Calculations on CsUSbO6 (Imma) with HSE06 yield a calculated bandgap energy of 3.30 eV. With an optimally tuned hybrid, we obtain for TbCu3Te3 (R-3) (remark: 4f levels left out) a calculated bandgap energy of 1.40 eV. With HSE06, we obtain for Bi2MgO5 (Pbca) a calculated bandgap energy of 1.66 eV. With r2SCAN+rVV10, we obtain for Bi7MnSb24Se48 (Cm) a calculated bandgap energy of 0.00 eV. With HSE06, we obtain for KBaRhH6 (F-43m) a calculated bandgap energy of 4.32 eV. Calculations on GeAs4Te7 (P-3m1) with r2SCAN+D4 yield a calculated bandgap energy of 0.35 eV. Calculations on TlSc15Ta16O64 (C2) with HSE06 yield a calculated bandgap energy of 4.89 eV. With r2SCAN, we obtain for KCu9Si4 (I4/mcm) a calculated bandgap energy of 0.00 eV. With HSE06, we obtain for MgGa2SiN4 (I-42m) a calculated bandgap energy of 4.18 eV. Calculations on Ba2SrIn2O6 (I4/mmm) with G0W0 with spin-orbit coupling yield a calculated bandgap energy of 2.61 eV. Calculations on PdSbO4 (I41md) with HSE06 yield a calculated bandgap energy of 0.00 eV. Calculations on RhGe32Si31 (P-43m) with r2SCAN yield a calculated bandgap energy of 0.00 eV. With TASK, we obtain for Cs3IO5 (Cmcm) a calculated bandgap energy of 3.48 eV. Experimentally, MgZn3Te4 (alloy, F-43m) has a band gap of 2.4 eV (UV-vis-NIR transmittance). With HSE06, we obtain for MgZn3Te4 (I-42m) a calculated bandgap energy of 2.35 eV. Calculations on ZnPt3O6 (Cmmm) with HSE06 yield a calculated bandgap energy of 1.23 eV. Calculations on CrMn6SnN2 (P4/mmm) with r2SCAN yield a calculated bandgap energy of 0.00 eV. With DD-r2SCANH with spin-orbit coupling, we obtain for Ag4HgGe2S7 (Cc) a calculated bandgap energy of 1.78 eV. Calculations on K2Ga4O7 (C2/c) with an optimally tuned hybrid with spin-orbit coupling yield a calculated bandgap energy of 5.69 eV. Calculations on CaZrV2O8 (I-4) with HSE06 yield a calculated bandgap energy of 3.77 eV. When PbCu2SiS4 (α, trigonal) is measured, the band gap is 1.69 eV. With an optimally tuned hybrid with spin-orbit coupling, we obtain for PbCu2SiS4 (P3221) a calculated bandgap energy of 1.65 eV. With HSE06, we obtain for InGaSeS (P-3m1) a calculated bandgap energy of 1.56 eV. Measurements on PbGeO3 (phase not stated) find an optical gap of 3.94 eV (powder, nanostructure, flower-like microstructures of nanorods 100-300 nm wide, optical absorption edge). Calculations on PbGeO3 (R-3) with HSE06 yield a calculated bandgap energy of 3.85 eV. Calculations on LiBa8Ag7Te8F8 (I-4m2) with HSE06 yield a calculated bandgap energy of 2.64 eV. Calculations on Tl24Zn7SnCl40 (I-4m2) with HSEsol yield a calculated bandgap energy of 3.24 eV.